First-principles data

r2SCANh gives CsZnP (P63/mmc) a calculated smallest direct gap of 1.585 eV.

WC predicts that SnBiTlHgBr4 (#8) has a calculated smallest direct gap of 0.772 eV.

GW (G₀W₀@r2SCAN) predicts that Al2GaN3 (#71) ((010) in-plane biaxial strain of +0.75%) has a calculated smallest direct gap of 4.356 eV. When Al2GaN3 (alloy, P63mc) is measured, the band gap is 4.87 eV (film, optical transmittance and reflectance).

HSE06 hybrid DFT predicts that Al4InSbAs4 (#44) has a calculated smallest direct gap of 1.625 eV.

HSE06 hybrid DFT predicts that Al3InSb4 (#160) has a calculated smallest direct gap of 1.439 eV.

HSE06 hybrid DFT gives beryllium telluride (BeTe) (#136) a calculated smallest direct gap of 2.957 eV. Experimentally, BeTe (F-43m) has a smallest direct gap of 4.2 eV.

HSE06 hybrid DFT gives Ag4S3O3 (#1) ((100) in-plane biaxial strain of -2%) a calculated smallest direct gap of 1.015 eV.

DFT (PBEsol) predicts that Ge2N2O (#36) has a calculated smallest direct gap of 2.905 eV.